DFT results

Calculations on monoclinic K5AuI4 [C2/m, #12] with DFT-PBEsol yield a VRH shear modulus G of 5.97 GPa, a Young's modulus (Voigt–Reuss–Hill average) of 15.39 GPa, a polycrystalline Poisson's ratio ν (Hill average) of 0.288, a speed of sound (longitudinal, polycrystalline) of 2.367 km s⁻¹ and a polycrystalline transverse sound velocity of 1.291 km s⁻¹.
Calculations on cubic MnRuCoAl [F-43m, #216] with hybrid DFT (HSE06) yield a net magnetic moment μ of 1.43 Bohr magnetons per atom.
With HISS, we obtain for tetragonal NaLiHgSiSe4 [I-4, #82] a bulk elastic modulus of 37 GPa.
Calculations on D019 WCo3 [P63/mmc] (-1% uniaxial strain along [0001]) with PET-OMat-S (machine-learned potential) yield a strain energy of 1.631 meV per atom and an axial stress under uniaxial loading (tensile positive) of -4.479 GPa.
Calculations on trigonal TlGa4AlP6 [P3m1, #156] with DFT-PBEsol yield an enthalpy of formation of -0.31 eV/atom.
With hybrid DFT (HSE06), we obtain for tetragonal ZrAuGa2 [P4/mmm, #123] (remark: without LO-TO splitting) a highest phonon wavenumber at q = 0 (without LO–TO splitting) of 224 cm⁻¹.
Calculations on trigonal BaCu2GeS4 [P3121, #152] (-0.8% biaxial strain in the (0001) plane) with MACE-MPA-0 (machine-learned potential) yield a volume per atom of 22.1 Å^3/atom. Measurements on unstrained BaCu2GeS4 (P31) find a volume of 21.65 Å³/atom (diffraction).
Calculations on hexagonal WN [P-62m, #189] with DFT (r2SCAN) yield a volume per atom of 10.9 Å^3/atom. In the lab, WN (P-6m2) shows a volume of 10.23 Å³/atom (diffraction).
With hybrid DFT (HSE06), we obtain for TlCdInI2Br4 [C2] a calculated band-gap energy of 3.09 eV.
Calculations on La2MgO2 [I4/mmm] with hybrid DFT (HSE06) yield a density of states within about 0.2 eV of the Fermi energy of 0.487 states/eV per atom.
Calculations on tetragonal Li2CaTiO4 [I-42m, #121] with LDA+U (remark: without LO-TO splitting) yield a highest phonon wavenumber at q = 0 (without LO–TO splitting) of 692 cm⁻¹.
Calculations on tetragonal Hf2Ge [I4/mcm, #140] (+4.5% uniaxial strain along [100], other dimensions held) with optB88-vdW (remark: doubtful) yield a density of states within about 0.2 eV of the Fermi energy of 0.373 states/eV per atom.
With DFT (r2SCAN), we obtain for hexagonal MnGa2Sn6 [P-62m, #189] (remark: not the ground state) a volume per atom of 23.7 Å^3/atom.
Calculations on orthorhombic Ru2PdAl3 [Cmmm, #65] with DFT-PBEsol yield a bulk elastic modulus of 205 GPa.
Calculations on rhombohedral CdZn3S2Se2 [R3m, #160] with hybrid DFT (HSE06) yield a calculated band-gap energy of 1.79 eV.
Calculations on cubic Ag2C [Fm-3m, #225] with mBEEF yield a volume per atom of 14.7 Å^3/atom.